## KCuNbN2 (P-4m2)
PET-OMat-S (machine-learned potential) results
elastic stiffness coefficient c44: 4.16 GPa

## InAgCl₄ (C2/m), -1.5% biaxial strain parallel to (100)
PBE+D3(BJ) results
lowest q = 0 optical phonon frequency ν_opt (minus sign if imaginary): 35.88 cm^-1
average electronic part of the relative permittivity: 3.633
polarization-averaged long-wavelength refractive index: 1.906

## W2Mo2S3Se5 (P3m1)
PBE+D3(BJ) results
a-axis lattice constant: 3.230 Å
cell length c: 24.99 Å
D_calc: 7.727 g/cm^3
⟨d_NN⟩: 2.469 Å
shortest center-to-vertex distance in the W coordination polyhedron: 2.415 Å
maximum distance from W to its first-shell neighbors: 2.535 Å

## CaSnO3 (R-3)
PET-OMAD-S (machine-learned potential) results
atomic volume: 13.3 Å³ per atom
experimental value: volume = 13.29 Å³/atom (diffraction)

## WSnO₅ (Pmma)
rev-vdW-DF2 results
maximum distance from O to its first-shell neighbors: 2.158 Å

## SnGe₉Si₂ (P3m1), +2.4% biaxial strain parallel to (0001)
GFN1-xTB (tight binding) results
calculated E_gap: 0.00 eV

## CrSe₂, two-dimensional structure
LDA (VWN) results
net spin moment: 0.71 Bohr magnetons per atom

## BiHg₂Br (R3̄m)
PBE+D3(BJ) results
formation energy: -0.15 eV per atom

## PdCo₄Fe₅ (P4/m)
DFT (r2SCAN) results
remark: doubtful: it includes the strain energy of another functional's geometry
formation energy: -0.14 eV per atom

## Pb₃S₂Se (Cmcm)
DFT-PBE results
remark: doubtful: the cells may differ in a second way, such as a distortion that only some of them made, so their differences needn't come from the stated change
relative energy vs. Imm2 ordering: -0.670 meV atom⁻¹

## Ru₂Si (P6₃/mmc)
AM05 results
average DOS within approximately ±0.2 eV of the Fermi level: 1.412 states/eV per atom
maximum site-projected spin moment: 0.000 Bohr magnetons

## cubic perovskite SnCsBr₃, +1.6% biaxial strain parallel to (001)
DFT-PBEsol results
electron effective mass m*: 0.09 m0

## NiO₈I₂, two-dimensional structure
DFT-PBEsol results
⟨d_NN⟩: 1.818 Å
thickness t measured between outermost atomic centres: 7.127 Å
a-axis lattice constant: 5.108 Å
average I-site bond length (4 nearest neighbors): 1.812 Å

## TaPb₂BiO₆ (Fm3̄m)
revPBE results
harmonic average of the effective mass of holes over crystal directions: 0.345 m0

## NbTiCrN₃ (P3m1), -3% biaxial strain parallel to (0001)
rSCAN results
average DOS within approximately ±0.2 eV of the Fermi level: 0.319 states/eV per atom
spin polarization near the Fermi level: -17.61 %
maximum site-projected spin moment: 2.552 Bohr magnetons

## ordered GeS₀.₂₅Se₀.₇₅ (Pm)
DFT (LDA) results
electron effective mass m*: 0.23 m0